First-principles data

## HfTiCl6 [P-31c]
r²SCAN+U+rVV10 results
cell volume per atom: 25.0 Å³/atom

## K2Li3F5 [Amm2]
r2SCAN results
cell volume per atom: 13.0 Å³/atom

## Ag2HgSCl2 [Cmc21]
r²SCAN+rVV10 results
cell volume per atom: 23.4 Å³/atom

## RuSeS [Pmn21]
r2SCAN results
cell volume per atom: 16.9 Å³/atom

## Pb2V2O7 (lead pyrovanadate) [P21/c]
r2SCAN results
cell volume per atom: 15.0 Å³/atom
observed: volume 14.86 Å³/atom (diffraction)

## ZrTi3Si4 [Pm]
r2SCAN results
cell volume per atom: 15.5 Å³/atom

## Ba4AgO [Cmcm]
r2SCAN results
cell volume per atom: 45.0 Å³/atom

## HfZrAs2 [P63mc]
r2SCAN results
cell volume per atom: 20.1 Å³/atom

## Ca6Rh2Pd [Immm]
r2SCAN results
cell volume per atom: 26.8 Å³/atom

## NaPtO(SO4) [C2/c]
r2SCAN results
cell volume per atom: 13.3 Å³/atom

## Sc2IrCuGa4 [Amm2]
r2SCAN results
cell volume per atom: 16.2 Å³/atom

## Na2USb2S6 [C2/m]
r²SCAN+rVV10 results
cell volume per atom: 24.7 Å³/atom